First-principles data

Au2Ag [Immm], (010) surface, 6.1 Å film / PW91 / density of states N(E) averaged over approximately E_F ± 0.2 eV 0.306 states/eV per atom
Si6Ta2Ti [C222, orthorhombic], (001) facet, 19.7 Å thick film / PBE / density of states N(E) averaged over approximately E_F ± 0.2 eV 0.489 states/eV per atom
PdSe2 (palladium diselenide) [Pa-3, cubic], (010) facet, 12.5 Å thick film / LDA (remark: doubtful) / density of states N(E) averaged over approximately E_F ± 0.2 eV 0.492 states/eV per atom
HfSe4Ta [P2/m, monoclinic], sheet, 1 monolayer / PBE+D3(BJ) / density of states N(E) averaged over approximately E_F ± 0.2 eV 0.366 states/eV per atom
Ge2HfSi2Ti [C2, monoclinic], (100) facet, 4.4 Å thick film / PBE (remark: doubtful) / density of states N(E) averaged over approximately E_F ± 0.2 eV 0.673 states/eV per atom
FeB-type lanthanum monosilicide [Pnma, orthorhombic], (010) facet, 8.0 Å thick film / r²SCAN / density of states N(E) averaged over approximately E_F ± 0.2 eV 0.644 states/eV per atom
half-Heusler NiSbZn, (110) facet, 4.1 Å thick film / PBEsol (remark: doubtful) / density of states N(E) averaged over approximately E_F ± 0.2 eV 0.658 states/eV per atom
NiAgCu4 [Cm], (010) surface, 7.4 Å film / PBE / density of states N(E) averaged over approximately E_F ± 0.2 eV 0.435 states/eV per atom
CuO (cupric oxide) [P4_2/mmc, tetragonal], (101) facet, 5.0 Å thick film / PBE+D3(BJ) / density of states N(E) averaged over approximately E_F ± 0.2 eV 0.589 states/eV per atom
Si3C [Pmn21], (100) surface, 5.0 Å film / PW91 / density of states N(E) averaged over approximately E_F ± 0.2 eV 0.185 states/eV per atom
Ru2Al3, (001) film, about 7 Å thick, with Ge for the outermost Al / PW91 (remark: doubtful) / density of states N(E) averaged over approximately E_F ± 0.2 eV 0.546 states/eV per atom
NbTi5 [Cm, monoclinic], (010) facet, 8.5 Å thick film / r²SCAN / density of states N(E) averaged over approximately E_F ± 0.2 eV 1.127 states/eV per atom
HfO4W [Cmmm, orthorhombic] / PBE / density of states N(E) averaged over approximately E_F ± 0.2 eV 0.726 states/eV per atom
Al3CoRhRu [Amm2, orthorhombic], (010) facet, 8.3 Å thick film / PBEsol / density of states N(E) averaged over approximately E_F ± 0.2 eV 0.718 states/eV per atom
W3Ge2Si4 [Fmm2], (010) surface, 13.9 Å film / PBE / density of states N(E) averaged over approximately E_F ± 0.2 eV 0.553 states/eV per atom
Ni3Te2 [P2_1/m, monoclinic] / r²SCAN / density of states N(E) averaged over approximately E_F ± 0.2 eV 0.779 states/eV per atom
BaSi2 (barium disilicide) [P6/mmm, hexagonal], (11-20) facet, 4.1 Å thick film / r²SCAN / density of states N(E) averaged over approximately E_F ± 0.2 eV 0.352 states/eV per atom
zinc blende gallium bismuthide / PBE / density of states N(E) averaged over approximately E_F ± 0.2 eV 0.126 states/eV per atom
Mo2AsP [Pmn21] / r²SCAN / density of states N(E) averaged over approximately E_F ± 0.2 eV 0.505 states/eV per atom
ordered Ta0.5Nb0.5C [P-6m2, hexagonal] / r²SCAN / density of states N(E) averaged over approximately E_F ± 0.2 eV 0.767 states/eV per atom / Fermi velocity averaged over the Fermi surface 3.729 10⁵ m/s
CsCl-type MgPd [Pm-3m, cubic] / WC / density of states N(E) averaged over approximately E_F ± 0.2 eV 0.458 states/eV per atom
Zr2Si (dizirconium silicide) [I4/mcm, tetragonal], (101) facet, 8.2 Å thick film / LDA / density of states N(E) averaged over approximately E_F ± 0.2 eV 0.901 states/eV per atom
FeNi [P-6m2, hexagonal] / PBEsol / density of states N(E) averaged over approximately E_F ± 0.2 eV 0.931 states/eV per atom / Fermi velocity averaged over the Fermi surface 3.171 10⁵ m/s / spin polarisation in the vicinity of the Fermi level -43.01 % / maximum local spin moment 2.366 μB [experimental value: FeNi (alloy, Fm-3m): ordered moment 2.6 μB (for Fe, neutron diffuse scattering)]
Pt2Rh [P-3m1] / WC / density of states N(E) averaged over approximately E_F ± 0.2 eV 1.920 states/eV per atom / Fermi velocity averaged over the Fermi surface 3.498 10⁵ m/s